Calculated properties

| formula | symmetry | system | lab value | method | result |
|---|---|---|---|---|---|
| MnS | R-3m | +1.2% biaxial strain in the (0001) plane | unstrained MnS (α, Fm-3m): ordered moment 5 μB (for Mn, 4.2 K) | LDA | largest on-site spin moment 3.955 Bohr magnetons; hole effective mass mh* harmonically averaged over directions 0.252 mₑ |
| Cu2CoSnS4 | Fmm2 | - | - | mBJ | largest on-site spin moment 2.380 Bohr magnetons |
| Cu2FeSnS4 | Fmm2 | +2.25% shear strain between [010] and [100] | - | GGA-PBEsol | largest on-site spin moment 2.827 Bohr magnetons; E(ε) − E(0) 0.454 meV/atom; shear stress τ 0.338 GPa |
| NiPS3 | C2/m | -0.75% biaxial strain in the (001) plane | unstrained NiPS3 (monoclinic layered honeycomb, C2/m): ordered moment 1.05 μB (for Ni, quoted from earlier experiment) | LDA+U | largest on-site spin moment 1.490 Bohr magnetons |
| Ba3Mn4Bi6Sb2 | Pbam | - | - | GGA-PBE | largest on-site spin moment 3.530 Bohr magnetons |
| NaMn8O13 | R-3 | - | - | PBE+U | largest on-site spin moment 4.030 Bohr magnetons |
| SrV6O16 | Amm2 | - | - | PBE+U | largest on-site spin moment 0.000 Bohr magnetons |
| CsCdVF6 | Imma | - | - | PBE+U | largest on-site spin moment 1.890 Bohr magnetons |
| Ni2Ge2O7 | C2/m | - | - | PBE+U | largest on-site spin moment 1.550 Bohr magnetons |
| MoNi2O8W | C2/m, no. 12 | - | - | PBE+U | largest on-site spin moment 1.800 Bohr magnetons |
| MgMnSc4Se8 | F-43m, no. 216 | - | - | PBE+U | largest on-site spin moment 4.540 Bohr magnetons |
| AuBiCr2O6 | R3, no. 146 | - | - | r²SCAN | largest on-site spin moment 2.830 Bohr magnetons |
| Fe4Si6V2Y | Cmcm, no. 63 | - | - | GGA-PBE | largest on-site spin moment 1.600 Bohr magnetons |
| SSeV | - | two-dimensional crystal, +1% biaxial strain in its plane | - | BLYP | largest on-site spin moment 1.088 Bohr magnetons; E(ε) − E(0) 2.158 meV/atom; average in-plane stress (tensile positive) 1.027 N/m |
| BCo3Ti3 | Fd-3m, no. 227 | - | - | GGA-PBE | largest on-site spin moment 1.040 Bohr magnetons |
| Y2Cr2Al2O9 | Pbam | - | - | PBE+U | largest on-site spin moment 2.890 Bohr magnetons |
| AgP2Se6V | C2, no. 5 | - | - | HSEsol | largest on-site spin moment 1.939 Bohr magnetons |
| CdMnO3 | I4/mcm, no. 140 | - | - | LDA | largest on-site spin moment 2.503 Bohr magnetons |
| VWSe5 | Pmn21 | at 2.5 GPa | - | GGA-PBEsol | largest on-site spin moment 0.879 Bohr magnetons |
| As6CrFe2 | P2/m, no. 10 | - | - | GGA-PBE | largest on-site spin moment 2.030 Bohr magnetons |
| AsClFeZn | Cm, no. 8 | -2.4% biaxial strain in the (001) plane | - | LDA | largest on-site spin moment 3.102 Bohr magnetons |
| BiMnSbTe4 | - | two-dimensional crystal, +1.2% biaxial strain in its plane | - | PBE+U | largest on-site spin moment 4.578 Bohr magnetons |
| rubidium manganese bromide | P63/mmc, no. 194 | spins ferromagnetic | RbMnBr3 (CsNiCl3 type, P63/mmc): ordered moment 3.6 μB (for Mn, extrapolated to 0 K, neutron diffraction) | GGA-PBE | largest on-site spin moment 4.303 Bohr magnetons |
| Fe3InO6 | C2/m, no. 12 | - | - | r²SCAN | largest on-site spin moment 4.080 Bohr magnetons |
| F6PtRbV | Imma, no. 74 | - | - | PBE+U | largest on-site spin moment 1.850 Bohr magnetons |
| CoO4Tl6 | P42/nmc, no. 137 | - | - | PBE+U | largest on-site spin moment 2.640 Bohr magnetons |
| Co2MoO8W | P2, no. 3 | - | - | GGA-PBE | largest on-site spin moment 2.553 Bohr magnetons |
| cobalt(II) chloride | - | two-dimensional crystal, +0.5% uniaxial strain in its plane, at right angles to a shortest lattice vector | - | r²SCAN | largest on-site spin moment 2.633 Bohr magnetons |
| CsYCrO4 | Pbcm | - | - | r²SCAN | largest on-site spin moment 2.010 Bohr magnetons |
| AgCrSSe | R3m, no. 160 | +1% uniaxial strain along [0001] | - | GGA-PBEsol | largest on-site spin moment 2.708 Bohr magnetons; E(ε) − E(0) 0.561 meV/atom; uniaxial stress (tension positive) 0.983 GPa |
| AlCu4Eu4Mg15 | Cmmm, no. 65 | - | - | PBE+U | largest on-site spin moment 6.760 Bohr magnetons |
| B2CaNi2O7 | R-3c, no. 167 | - | - | PBE+U | largest on-site spin moment 2.060 Bohr magnetons |